BEEF-vdW predicts that VNbO4 (I4_1/a) has a net spin moment of 0.33 Bohr magnetons per atom. hybrid DFT (HSE06) predicts that a neutral vacancy on the Mn sublattice in Mn6CN2 (P-31m) (relative to the pure elements, supercell of 27 atoms) (remark: doubtful: it includes the strain energy of another functional's geometry) has an energy of formation of 0.91 eV. PBE0@PBE gives O substituting for F in LiNbF6 (R-3) (16.7% O) a calculated highest occupied to lowest unoccupied eigenvalue gap of 3.666 eV, a net magnetic moment of the simulation cell (spin only) of 1 μ_B and a maximum atom-resolved spin moment of 0.515 μ_B. hybrid DFT (HSE06) predicts that a neutral Rh-on-Zn antisite in Sc2Rh5ZnB2 (P4/mbm) (40-atom cell) has a DOS within ~0.4 eV of EF of 0.330 states/eV per atom. DFT (PBEsol) gives a freestanding sheet of Ta2W2O11 (R-3m) (2 monolayers) an E_vac − E_CBM of 5.99 eV. hybrid DFT (HSE06) gives Rb on the Ba site (site 2 of 2) in 9R-barium ruthenium trioxide (R-3m) (1 in every 6 substituted) an energy of substitution of 3.48 eV. DFT (PBEsol) gives a (10-10)-oriented surface of elemental manganese (Mn) (P6_3/mmc) (slab thickness = 8.5 Å) (remark: doubtful) a work function of 4.79 eV. Experiment gives Mn (bcc) a work function of 4.1 eV. MN15 gives Mg3SnSSe3 (Cm) a median of the optical transition energies of 6.740 eV. DFT (PBEsol) predicts that Zr8Zn3CdO2 (P1) has a DOS within ~0.4 eV of EF of 0.798 states/eV per atom and a formation energy referenced to the C2/m phases of Zr4Zn2O and Zr4Cd2O of 13.34 meV per atom. DFT (r2SCAN) gives the (100) surface of BaNiAuP (P4/nmm) (7.7 Å film) a γ_surf of 0.80 J/m2. BEEF-vdW predicts that MgPt5Pd2 (I4/mmm) (remark: doubtful: it includes the strain energy of another functional's geometry) has a formation energy of -0.30 eV per atom. hybrid DFT (HSE06) gives Sn substituting for Bi in GdBiO4 (C2/c) (1 in 4) an energy of substitution of -0.53 eV. hybrid DFT (HSE06) gives a (10-11)-oriented surface of Mn2Te3 (P6_3/mcm) (slab thickness = 6.1 Å) a maximum atom-resolved spin moment of 4.219 μ_B. DFT (r2SCAN) predicts that a (010)-oriented surface of MnNi5 (Cmmm) (slab thickness = 15.7 Å) has a net spin moment of 1.19 Bohr magnetons per atom. DFT (r2SCAN) predicts that Ni6Ga8Al (R-3) has a cell volume per atom of 13.6 Å^3/atom. r2SCAN+D3(BJ) gives TaNbAgF12 (P1) a theoretical density of 4.804 g/cm3, a mean NN distance of 1.922 Å, a unit-cell parameter a of 4.988 Å, a lattice constant b of 5.439 Å, a lattice constant c of 8.832 Å and an average distance from Ta to its 6 nearest neighbors of 1.921 Å. DFT (r2SCAN) gives silver indium disulfide (AgInS2) (Pmn2_1) a cell volume per atom of 25.0 Å^3/atom. When AgInS2 (R-3m) is measured, the volume is 19.76 Å³/atom (diffraction). WC+SOC gives Zr substituting for Ti (14-fold site) in HfTi3Al2 (P-3m1) (16.7% Zr) a DOS within ~0.4 eV of EF of 0.993 states/eV per atom. r2SCAN+SOC gives a (110)-oriented surface of Sc5Ag4In (P4/mmm) (slab thickness = 4.8 Å) a DOS within ~0.2 eV of EF of 1.069 states/eV per atom. DFT (r2SCAN) gives a (110)-oriented surface of Pb5SnS6 (P2/m) (slab thickness = 7.2 Å) a calculated minimum direct band gap of 1.290 eV. WC gives Sr on the Ba site in Ba2H3I (P-3m1) (25% Sr doping) a calculated largest spacing between adjacent energy levels near the Fermi level of 1.861 eV and a calculated highest occupied to lowest unoccupied eigenvalue gap of 1.861 eV. PET-MAD-S 1.6+D3(BJ) (machine-learned potential) predicts that Hf4ZrSSe9 (Cm) has a B0 of 34 GPa. SevenNet-l3i5 (machine-learned potential) gives the (110) surface of Sc5ZrIn4 (P4/mmm) (4.6 Å film) a γ_surf of 0.74 J/m2. HSE06+D3(BJ) gives a freestanding sheet of ZnBi2F12 (P-1) (1 ML) a calculated minimum direct band gap of 4.581 eV.